DFT results

According to LAK, ordered AlAs0.5P0.5 (#187) (1/1 superlattice) has a volume of 17.1 Å³ per atom. According to r²SCAN, Ti2Pt3 (#63) has a lattice constant a of 14.18 Å, a lattice constant b of 4.751 Å, a lattice constant c of 4.628 Å, a density of 14.51 g/cm³, a mean distance to the nearest neighbour of 2.638 Å and a mean distance from Pt to its 12 nearest neighbours of 2.815 Å. At the MS-B86bl level, Ti3S (#63) shows a density of states within about 0.4 eV of the Fermi level of 0.760 states/eV per atom. At the PBEsol level, MnFe3Co3Pt (#25) (1/1 superlattice) shows a mean distance from Co to its 8 nearest neighbours of 2.475 Å. According to SevenNet-0 (machine-learned potential), YGaSiGe (#123) (1/1 superlattice) has a shear modulus (Hill average) of 14.14 GPa, a Young's modulus (Hill average) of 39.28 GPa, an elastic constant C11 of 64.75 GPa, an elastic constant C12 of 51.78 GPa, an elastic constant C13 of 56.36 GPa and an elastic constant C33 of 77.65 GPa. According to PBEsol, Zr8Cu2AsP (#83) (2/2 superlattice) has a density of states within about 0.4 eV of the Fermi level of 0.897 states/eV per atom. According to PBEsol, RuCoCuAl (#99) has a net moment of 0.40 μB per atom. According to PBEsol, AgCu2 (#63) has an energy of formation of 0.09 eV per atom. At the HSE06+D3 level, SiGeSe2S2 (#1) (1/1 superlattice) shows a calculated band gap of 2.92 eV. At the PBEsol level, C15 ScAl2 shows a bulk modulus of 93 GPa. At the OFR2 level, B2 CoFe (Pm-3m) shows a volume of 11.0 Å³ per atom. In the lab, it shows a volume of 11.66 Å³/atom (diffraction). According to RS-DDH, AlGaSSe2 (#25) (2/2 superlattice) has a calculated band gap of 3.46 eV. According to SCAN+rVV10, Ba2PtCu (#160) has a density of states within about 0.4 eV of the Fermi level of 0.689 states/eV per atom. At the PET-MAD-S 1.6 (machine-learned potential) level, MgCdGe2P4 (#160) (1/1 superlattice) shows an energy of formation of -0.14 eV per atom. At the PET-OMat-S+D3(BJ) (machine-learned potential) level, GeSSe (#12) shows an energy of formation of -0.30 eV per atom. At the PBEsol+DMFT level, Fe2C (#58) shows a largest lasting moment of a d shell in the paramagnet of 0.906 μB, a largest instantaneous moment of a d shell of 1.929 μB and a mass enhancement of the quasiparticles of 2.271. According to WC, Cr4Mn6AlIn (#123) (1/1 superlattice) (remark: doubtful: it includes the strain energy of another functional's geometry) has an energy of formation of 0.00 eV per atom. According to WC, tetragonal Mo2B (#140) (remark: doubtful: it includes the strain energy of another functional's geometry) has an energy of formation of -0.35 eV per atom. When Mo2B (I4/mcm) is measured, the formation enthalpy is -106.8 kJ/mol (tetragonal). At the r²SCAN level, Fe4Co2SiGe (#31) (2/2 superlattice) shows a density of 8.225 g/cm³, a mean distance to the nearest neighbour of 2.412 Å, a lattice constant a of 3.981 Å, a lattice constant b of 7.966 Å, a lattice constant c of 5.627 Å and a mean distance from Ge to its 8 nearest neighbours of 2.453 Å. According to rev-vdW-DF2, Zr2Ti2TeSSe6 (#6) (1/1 superlattice) has a calculated band gap of 0.00 eV. At the vdW-DF level, SrNiCu2 (#160) shows a density of states within about 0.4 eV of the Fermi level of 0.517 states/eV per atom. At the r²SCAN level, ordered Hf0.5Ti0.5Ag (#11) (4/4 superlattice) shows a density of states within about 0.4 eV of the Fermi level of 0.545 states/eV per atom. At the PET-MAD-S 1.6 (machine-learned potential) level, BiSbTe2Se2 (Cm) (1 + 1 superlattice) shows a highest zone-centre vibration of the computed cell of 205.9 cm⁻¹. According to PET-OMat-S (machine-learned potential), rock salt MgSe has an energy of formation of -1.23 eV per atom. In experiments on it, the formation enthalpy is -293 kJ/mol, or -1.52 eV/atom (powder, tabulated experimental enthalpy).